Computed values

ordered In$_{0.5}$Ga$_{0.5}$P (space group P3m1), -2.4% isotropic strain within the (0001) plane by PBEsol → lowest optical phonon at the zone centre (negative if imaginary) 60.46 cm⁻¹
ordered Sn$_{0.5}$Ge$_{0.5}$O$_2$ (space group Cmmm), +3% (010) biaxial strain, out-of-plane dimension fixed by CHGNet 0.3.0 (machine-learned potential) (remark: without LO-TO splitting) → highest zone-center phonon 673 cm⁻¹
Zn3SSeTe (space group P3m1), +1.5% biaxial strain in the (11-20) plane by Stillinger-Weber (force field) → energy relative to the unstrained cell 4.708 meV/atom, mean in-plane stress, positive in tension 2.059 GPa
Sb$_2$SSeI$_2$ (space group Pmn2$_1$), under +5.4% shear between [100] and [001] by PBE+D3(BJ) → energy relative to the unstrained cell 5.937 meV/atom, shear stress 1.159 GPa
H$_4$ScNF$_4$ (space group I4/mcm) by CHGNet 0.3.0+D3(BJ) (machine-learned potential) → volume 10.1 Å³ per atom; vs experiment: H4ScNF4 (Pnma): volume 10.73 Å³/atom (93 K, diffraction)
CoCl$_2$ (cobaltous chloride), ultrathin sheet, uniaxially strained in-plane by +2%, normal to a shortest lattice vector, remaining dimensions unchanged by PBE → largest spin moment on one atom 2.470 μB, energy relative to the unstrained cell 1.173 meV/atom, uniaxial stress, positive in tension 0.721 N/m
Ba$_2$ZrNbO$_6$ (space group P4/mmm), input structure in space group P4/mmm by PBE → formation energy -3.05 eV per atom
Rb$_2$EuZn$_7$ (space group Cmcm) by PBE+U → magnetic moment 0.00 μB per atom
MgSnN$_2$ (magnesium tin nitride) (space group P3m1) by MACE-MPA-0 (machine-learned potential) → bulk modulus 116 GPa
ScGe$_2$SbS$_5$ (space group P3m1) by GW (G₀W₀@PBE) → calculated smallest direct gap 1.013 eV
ordered Al0.5In0.5AuSb2 (space group P222, No. 16), on the lattice of AlInGa2Sb4 by PBEsol → mean distance to the nearest neighbour 2.837 Å, mean distance from the Au site to its 6 nearest neighbours 2.909 Å
Mn$_2$CoBGe (space group I4/mcm) by PBE → lattice constant a 5.312 Å, lattice constant c 7.946 Å
IrSn2 (space group Fm-3m), at 1 GPa by optB88-vdW → calculated band gap 0.00 eV; vs experiment: IrSn2 (Fm-3m) at ambient pressure: band gap 0 eV (a metal, no gap)
InGaO3 (space group Cm), -0.8% biaxial strain in the (010) plane by PBEsol → energy relative to the unstrained cell 1.192 meV/atom, mean in-plane stress, positive in tension -1.976 GPa
Mn3AlGe (space group Pm-3m), at 10 GPa by r2SCAN → density of states within about 0.2 eV of the Fermi level 0.541 states/eV per atom, spin polarisation near the Fermi level -8.50 %, largest spin moment on one atom 3.620 μB
rock-salt AlAs (space group Fm-3m) by PBE → volume 18.7 Å³ per atom; vs experiment: AlAs (F-43m): volume 22.67 Å³/atom (diffraction)
NbSSe (space group P$\bar{6}$m2), ordering with P$\bar{6}$m2 symmetry, 35% of pairs unlike by LDA → calculated band gap 0.00 eV
As6SSe4Te4, sheet, on the lattice of Sb6SSe4Te4 by LAK (remark: doubtful: a control may not isolate what it is meant to, or may not be quite as described) → calculated band gap 1.21 eV
AgCu$_3$Ni$_2$Sn$_2$ (space group Pm) by SevenNet-l3i5 (machine-learned potential) → volume 14.7 Å³ per atom
In$_6$P$_5$As (space group Cm) by GFN1-xTB (tight binding) (remark: without LO-TO splitting) → highest zone-center phonon 343 cm⁻¹
ordered Hf$_{0.5}$Ti$_{0.5}$S$_2$ (space group Pc) by PET-OMat-S (machine-learned potential) → formation energy -1.25 eV per atom
InGaAlSb$_3$ (space group P3m1), +1.5% isotropic strain within the (0001) plane by PBE → lattice constant a 4.570 Å, lattice constant c 10.93 Å, density 4.843 g/cm³, mean distance to the nearest neighbour 2.730 Å, shortest distance from Al to its first shell of neighbours 2.701 Å, longest distance from Al to its first shell of neighbours 2.762 Å
ordered Cd$_{0.5}$Hg$_{0.5}$Te (space group P3m1) by r2SCAN (remark: without LO-TO splitting) → highest zone-center phonon 139 cm⁻¹
RbF (rubidium fluoride) (space group Fm$\bar{3}$m), +2% axial strain along [110] at fixed cross-section by PET-MAD-S 1.6 (machine-learned potential) → energy relative to the unstrained cell 1.159 meV/atom, uniaxial stress, positive in tension 0.837 GPa
HfZrN (space group Cmmm), +2% axial strain along [010] at fixed cross-section by PET-OMat-S (machine-learned potential) → lowest optical phonon at the zone centre (negative if imaginary) -87.27 cm⁻¹
MgTiO3 (space group I4/mcm), at 6 GPa by LDA → calculated smallest direct gap 2.204 eV; vs experiment: MgTiO3 (R-3) at ambient pressure: band gap 3.7 eV (298 K)
ScInN2 (space group P4/mmm) by LDA → lattice constant a 3.194 Å, lattice constant c 4.569 Å, density 6.691 g/cm³, mean distance to the nearest neighbour 2.258 Å
PbSnSeTe (space group P4/mmm), -1.5% isotropic strain within the (001) plane by SCAN → energy relative to the unstrained cell 6.088 meV/atom, mean in-plane stress, positive in tension -2.156 GPa
WSi (space group P$\bar{6}$m2) by WC+SOC → calculated band gap 0.00 eV
tetragonal lead(II) titanate, -1% isotropic strain within the (001) plane by PET-OMat-S (machine-learned potential) (remark: doubtful: it relaxed to a cell whose proportions differ from the given one's by over 8%) → volume 14.0 Å³ per atom; vs experiment: unstrained PbTiO3 (P4mm): volume 12.66 Å³/atom (90 K, diffraction)
CsMn2P2 (space group I4/mmm), spins alternating (001) planes by r2SCAN (remark: doubtful: it includes the strain energy of another functional's geometry) → energy relative to the ferromagnetic start -1.13 meV per Mn atom
Al$_3$NAsSb (space group P3m1) by r2SCAN → formation energy -0.30 eV per atom